1. LiZrRhGe in F-43m: vdW-DF-C09 elastic constant C44 102.5 GPa, VRH Poisson's ratio 0.292, polycrystalline P-wave velocity 5.619 km s⁻¹, S-wave velocity of the polycrystalline material 3.048 km s⁻¹, elastic Debye temperature θD 410.7 K
2. NbRh3 in P63/mmc: PET-OMAD-S (machine-learned potential) elastic constant C44 115.5 GPa, VRH Poisson's ratio 0.295, polycrystalline P-wave velocity 6.190 km s⁻¹, S-wave velocity of the polycrystalline material 3.337 km s⁻¹, elastic Debye temperature θD 457.8 K
3. HgGa4P4Te in R3m: MACE-MPA-0 (machine-learned potential) elastic constant C44 20.75 GPa, VRH Poisson's ratio 0.328, polycrystalline P-wave velocity 4.459 km s⁻¹, S-wave velocity of the polycrystalline material 2.258 km s⁻¹, elastic Debye temperature θD 264.2 K
4. Hg2Mn2SeTe3 in P3m1: PET-OMat-S (machine-learned potential) elastic constant C44 10.78 GPa, VRH Poisson's ratio 0.352, polycrystalline P-wave velocity 2.890 km s⁻¹, S-wave velocity of the polycrystalline material 1.380 km s⁻¹, elastic Debye temperature θD 144.2 K
5. BaPd2AsSb in I4/mmm: PET-OMAD-S (machine-learned potential) elastic constant C44 39.51 GPa, VRH Poisson's ratio 0.319, polycrystalline P-wave velocity 3.950 km s⁻¹, S-wave velocity of the polycrystalline material 2.038 km s⁻¹, elastic Debye temperature θD 241.3 K
6. LiAlS2 in I-42d: PET-OMat-S (machine-learned potential) elastic constant C44 35.59 GPa, VRH Poisson's ratio 0.276, polycrystalline P-wave velocity 6.199 km s⁻¹, S-wave velocity of the polycrystalline material 3.447 km s⁻¹, elastic Debye temperature θD 420.4 K
7. Sc3Ga2N5 in I-4m2, in the unit cell of In3Ga2N5: SevenNet-l3i5 (machine-learned potential) elastic constant C44 67.22 GPa, VRH Poisson's ratio 0.309, polycrystalline P-wave velocity 7.123 km s⁻¹, S-wave velocity of the polycrystalline material 3.745 km s⁻¹, elastic Debye temperature θD 513.7 K
8. RbTmSe2 in R-3m: SevenNet-l3i5 (machine-learned potential) elastic constant C44 18.87 GPa, VRH Poisson's ratio 0.255, polycrystalline P-wave velocity 3.345 km s⁻¹, S-wave velocity of the polycrystalline material 1.917 km s⁻¹, elastic Debye temperature θD 202.9 K
9. BeMnTe2 in I-42d: MACE-MPA-0 (machine-learned potential) (remark: not the ground state) elastic constant C44 29.92 GPa, VRH Poisson's ratio 0.294, polycrystalline P-wave velocity 4.049 km s⁻¹, S-wave velocity of the polycrystalline material 2.188 km s⁻¹, elastic Debye temperature θD 240.7 K
10. Ti2Sn in P63/mmc: DFT-HSE06 elastic constant C44 62.01 GPa, VRH Poisson's ratio 0.261, polycrystalline P-wave velocity 5.854 km s⁻¹, S-wave velocity of the polycrystalline material 3.331 km s⁻¹, elastic Debye temperature θD 421.2 K
11. Fe3InCd2 in P4/mmm: SevenNet-l3i5 (machine-learned potential) elastic constant C44 75.24 GPa, VRH Poisson's ratio 0.355, polycrystalline P-wave velocity 4.697 km s⁻¹, S-wave velocity of the polycrystalline material 2.227 km s⁻¹, elastic Debye temperature θD 296.2 K
12. Pd4Cu3Ga in I4/mmm: PET-MAD-S 1.6 (machine-learned potential) elastic constant C44 84.75 GPa, VRH Poisson's ratio 0.378, polycrystalline P-wave velocity 4.259 km s⁻¹, S-wave velocity of the polycrystalline material 1.888 km s⁻¹, elastic Debye temperature θD 266.8 K
13. Sc2InS in R-3m: MACE-MPA-0 (machine-learned potential) elastic constant C44 56.20 GPa, VRH Poisson's ratio 0.265, polycrystalline P-wave velocity 5.336 km s⁻¹, S-wave velocity of the polycrystalline material 3.018 km s⁻¹, elastic Debye temperature θD 361.8 K
14. Pt2Ag3 in I4/mmm: EAM (force field) elastic constant C44 57.42 GPa, VRH Poisson's ratio 0.357, polycrystalline P-wave velocity 3.751 km s⁻¹, S-wave velocity of the polycrystalline material 1.770 km s⁻¹, elastic Debye temperature θD 236.9 K
15. Sc3Co4Zn in R-3m: PET-OMat-S (machine-learned potential) elastic constant C44 56.05 GPa, VRH Poisson's ratio 0.296, polycrystalline P-wave velocity 5.612 km s⁻¹, S-wave velocity of the polycrystalline material 3.023 km s⁻¹, elastic Debye temperature θD 414.9 K
16. Mn3FeCo4 in P4/mmm: MEAM (force field) elastic constant C44 104.5 GPa, VRH Poisson's ratio 0.395, polycrystalline P-wave velocity 5.385 km s⁻¹, S-wave velocity of the polycrystalline material 2.241 km s⁻¹, elastic Debye temperature θD 335.0 K
17. CrMnAl2 in P4/mmm: DFT-HSE06 (remark: doubtful) elastic constant C44 86.05 GPa, VRH Poisson's ratio -0.024, polycrystalline P-wave velocity 5.362 km s⁻¹, S-wave velocity of the polycrystalline material 3.835 km s⁻¹, elastic Debye temperature θD 497.4 K
18. Sc4Ir2Tl in R-3m: PET-OMAD-S (machine-learned potential) elastic constant C44 50.05 GPa, VRH Poisson's ratio 0.352, polycrystalline P-wave velocity 4.159 km s⁻¹, S-wave velocity of the polycrystalline material 1.985 km s⁻¹, elastic Debye temperature θD 246.4 K
19. Ti4GaC2S in P-6m2: MACE-MPA-0 (machine-learned potential) elastic constant C44 114.4 GPa, VRH Poisson's ratio 0.218, polycrystalline P-wave velocity 7.795 km s⁻¹, S-wave velocity of the polycrystalline material 4.682 km s⁻¹, elastic Debye temperature θD 654.1 K
20. CaZnGa3 in I-4m2: PET-MAD-S 1.6 (machine-learned potential) elastic constant C44 24.32 GPa, VRH Poisson's ratio 0.278, polycrystalline P-wave velocity 4.286 km s⁻¹, S-wave velocity of the polycrystalline material 2.378 km s⁻¹, elastic Debye temperature θD 294.8 K
21. wurtzite indium antimonide in P63mc: PET-OMat-S+D3(BJ) (machine-learned potential) elastic constant C44 13.54 GPa, VRH Poisson's ratio 0.307, empirical-model Hv 2.519 GPa, polycrystalline P-wave velocity 3.274 km s⁻¹, S-wave velocity of the polycrystalline material 1.728 km s⁻¹, elastic Debye temperature θD 175.6 K [measured: InSb (F-43m): Poisson's ratio 0.298 (isotropic average of measured elastic constants), Knoop hardness 2.2 GPa, longitudinal speed of sound 3.59 km/s (293 K), transverse speed of sound 1.91 km/s (293 K); InSb (zincblende, F-43m): Debye temperature 200 K (0 K)]
22. Sc2SbAs in R-3m: MACE-MPA-0 (machine-learned potential) elastic constant C44 58.26 GPa, VRH Poisson's ratio 0.247, polycrystalline P-wave velocity 5.041 km s⁻¹, S-wave velocity of the polycrystalline material 2.921 km s⁻¹, elastic Debye temperature θD 339.3 K
23. Li8Hg in I4/mmm: PET-OMat-S (machine-learned potential) elastic constant C44 11.69 GPa, VRH Poisson's ratio 0.301, polycrystalline P-wave velocity 3.343 km s⁻¹, S-wave velocity of the polycrystalline material 1.783 km s⁻¹, elastic Debye temperature θD 223.3 K
24. Sr3Bi2S6 in R-3m: MACE-MPA-0+D3(BJ) (machine-learned potential) elastic constant C44 24.87 GPa, VRH Poisson's ratio 0.240
25. Cr8Ir in I4/mmm: PET-OMat-S (machine-learned potential) elastic constant C44 90.03 GPa, VRH Poisson's ratio 0.303, polycrystalline P-wave velocity 6.139 km s⁻¹, S-wave velocity of the polycrystalline material 3.265 km s⁻¹, elastic Debye temperature θD 474.7 K
26. HfAlPd6 in P4/mmm: PET-OMat-S (machine-learned potential) elastic constant C44 92.65 GPa, VRH Poisson's ratio 0.322, polycrystalline P-wave velocity 4.752 km s⁻¹, S-wave velocity of the polycrystalline material 2.437 km s⁻¹, elastic Debye temperature θD 325.9 K
27. MoWC2 in P-6m2: MACE-MPA-0 (machine-learned potential) elastic constant C44 164.4 GPa, VRH Poisson's ratio 0.299, polycrystalline P-wave velocity 7.510 km s⁻¹, S-wave velocity of the polycrystalline material 4.022 km s⁻¹, elastic Debye temperature θD 615.3 K
28. L12 HfIr3, at p = 2 GPa: DFT-r2SCAN elastic constant C44 228.6 GPa, VRH Poisson's ratio 0.265, polycrystalline P-wave velocity 5.119 km s⁻¹, S-wave velocity of the polycrystalline material 2.895 km s⁻¹, elastic Debye temperature θD 386.8 K
29. MgAlGaHfO6 in R3: MACE-MPA-0 (machine-learned potential) elastic constant C44 68.67 GPa, VRH Poisson's ratio 0.289, polycrystalline P-wave velocity 6.561 km s⁻¹, S-wave velocity of the polycrystalline material 3.572 km s⁻¹, elastic Debye temperature θD 542.6 K
30. Fe3CoPdCu in P3m1: DFT-PBEsol elastic constant C44 58.73 GPa, VRH Poisson's ratio 0.343, polycrystalline P-wave velocity 5.590 km s⁻¹, S-wave velocity of the polycrystalline material 2.731 km s⁻¹, elastic Debye temperature θD 401.0 K
31. vanadium digermanide in I4/mmm: PET-OMAD-S (machine-learned potential) elastic constant C44 130.8 GPa, VRH Poisson's ratio 0.211, polycrystalline P-wave velocity 5.979 km s⁻¹, S-wave velocity of the polycrystalline material 3.620 km s⁻¹, elastic Debye temperature θD 491.0 K
32. Ga2In4As3Sb3 in P3m1: PET-OMAD-S+D3(BJ) (machine-learned potential) elastic constant C44 19.37 GPa, VRH Poisson's ratio 0.319, empirical-model Hv 3.169 GPa, polycrystalline P-wave velocity 3.696 km s⁻¹, S-wave velocity of the polycrystalline material 1.907 km s⁻¹, elastic Debye temperature θD 208.1 K